1. wurtzite-derived Mg$_{2}$PN$_{3}$, -2.4% biaxial strain in the (100) plane: mBEEF hole mass (harmonic mean over directions) 1.162 m_e
2. C$_{5}$H$_{10}$N$_{2}$Te$_{2}$ in C2/c, at 2 GPa: r2SCAN+D3(BJ) mean electron mass 1.41 electron masses
3. PPbF$_{7}$ in P$\bar{1}$: GLLB-SC mean electron mass 1.27 electron masses
4. Pb$_{2}$Cd$_{2}$S$_{3}$Se in R3m: GW (G0W0@r2SCAN) calculated smallest direct gap 1.574 eV
5. D022 TaPd$_{3}$, at 10 GPa: EAM (force field) volume 15.0 Å³ per atom [observed: TaPd3 (I4/mmm) at ambient pressure: volume 15.01 Å³/atom (diffraction)]
6. Sn$_{3}$GeSi$_{8}$ in Cm: r2SCAN shortest distance from Sn to its first shell of neighbours 2.509 Å, longest distance from Sn to its first shell of neighbours 2.727 Å
7. RhCu$_{2}$Al$_{4}$ in Cmmm: PBEsol energy of formation -0.49 eV per atom
8. YRh$_{2}$GaGe in P4/nmm: MVS density of states within about 0.2 eV of the Fermi level 0.588 states/eV per atom
9. CoPd in Pm$\bar{3}$m: AM05 (remark: doubtful: it includes the strain energy of another functional's geometry) energy of formation 0.21 eV per atom
10. C2H6Zn in P21/c, at 6 GPa: rVV10 (remark: without LO-TO splitting) top optical phonon 3099 cm⁻¹
11. higher manganese silicide Mn$_{4}$Si$_{7}$, +1.6% uniaxial strain along [001], other dimensions held: r2SCAN (remark: doubtful) mean electronic relative permittivity 25.88, long-wavelength refractive index (mean over directions) 5.087
12. SrMgAg$_{5}$ in I$\bar{4}$m2, -0.5% biaxial strain in the (001) plane: HSE06 density of states within about 0.2 eV of the Fermi level 0.370 states/eV per atom, energy relative to the unstrained cell 0.423 meV/atom, mean in-plane stress, positive in tension -0.550 GPa